Computed values

We ran DFT-PBEsol on Fe2 Ni3 Pt3 (P4mm, no. 99) (under uniaxial strain of +2% in the [001] direction) and found that its electronic DOS in a window of about ±0.2 eV centered on the Fermi energy is 0.846 states/eV per atom, its spin polarisation near the Fermi level is -56.99 % and its highest spin moment of any atom is 3.066 μB. When wurtzite BP (P6₃mc, no. 186) (+0.5% equibiaxial strain in (0001)) is calculated with DFT-PBE (remark: without LO-TO splitting), the top zone-centre optical mode is 788 cm^-1. Experiment gives unstrained BP (zinc blende, F-43m) a highest zone-centre phonon of 794 cm⁻¹ (300 K, Raman scattering). We ran DFT-r2SCAN on β-WSi₂ (-1% equibiaxial strain in (112̄0)) and found that its total energy per atom referenced to zero strain is 4.739 meV per atom and its direction-averaged in-plane stress σip (positive for tension) is -5.738 GPa. We ran DFT-r2SCAN on ordered CdSe₀.₂Te₀.₈ (R3m, no. 160) and found that its me* is 0.09 m₀. We ran DFT-PBEsol on Nb1 Ru1 (R3̄m, no. 166) and found that its volumetric mass density is 10.44 g/cc, its average nearest-neighbor distance ⟨dNN⟩ is 2.751 Å, its a-axis length is 2.841 Å, its c-axis lattice parameter is 13.25 Å and its shortest interatomic distance involving Ru is 2.751 Å. When Al4 B1 Ga1 N6 (Cm, no. 8) (P = 6 GPa) is calculated with PBE+D3, the me* is 0.37 m₀. We ran DFT (LDA) on H3 Mg3 P1 (Pm3̄m, no. 221) and found that its cell volume per atom is 15.4 Å3/atom. We ran DFT-r2SCAN on NaCrSnO4 (Imma) and found that its calculated k-mesh bandgap (can be wider than the actual bandgap, values under 0.1 eV given as 0) is 2.07 eV.